DFT results

C14 zirconium dialuminide in #194
functional: vdW-DF-cx
cell volume per atom: 17.5 Å³/atom

hcp cobalt
functional: vdW-DF2
spin moment per Co atom: 1.69 μ_B
expt.: ordered moment = 1.72 μB (for Co, 0 K, neutron diffraction)

Mn3Sn in #194
functional: HSEsol
Debye characteristic temperature: 316 K

Ca12Al14O33 in I-4, on the r2SCAN structure
functional: G0W0 from r2SCAN
calculated electronic band gap: 4.01 eV
expt.: Ca12Al14O33 (I-43d): band gap = 7.0 eV (stoichiometric insulating C12A7, approximate)

Ba2GdInTe5 in #36
functional: DFT (PBE)
E_f: -1.33 eV/atom

NdB6 (neodymium hexaboride) in #221
functional: DFT (PBE)
bulk modulus B_0: 175 GPa
expt.: bulk modulus = 205 GPa (200 K, from elastic constants)

PdCrO2 in #166
functional: optB86b-vdW
rigidity modulus μ of the isotropic aggregate: 63.3 GPa
isotropic modulus of elasticity E: 170 GPa
Poisson coefficient ν in the isotropic approximation: 0.340
c11: 220 GPa
c12: 101 GPa
c13: 146 GPa

calcite-type gallium borate
functional: vdW-DF2
cell volume per atom: 9.3 Å³/atom
expt.: volume = 8.53 Å³/atom (100 K, diffraction)

CsCl-type TmCd in #221
functional: PBE0
Debye characteristic temperature: 221 K

NH6AsO4 in I-42d
functional: BLYP
cell parameter a: 7.577 Å
unit-cell parameter c: 8.739 Å
expt.: a = 7.72, c = 7.76 Å (H2_2 (KH2PO4 type))

hafnium tin carbide MAX phase in #194
functional: DFT (r2SCAN)
bulk modulus B_0: 151 GPa
expt.: bulk modulus = 169 GPa (MAX phase)

wolframite-type nickel(II) tungstate
functional: AM05
cell parameter a: 4.534 Å
lattice constant b: 5.619 Å
unit-cell parameter c: 4.893 Å
lattice angle β: 90.00 degrees
expt.: a = 4.599, c = 4.907 Å (monoclinic wolframite, diffraction, on the paper's own axes)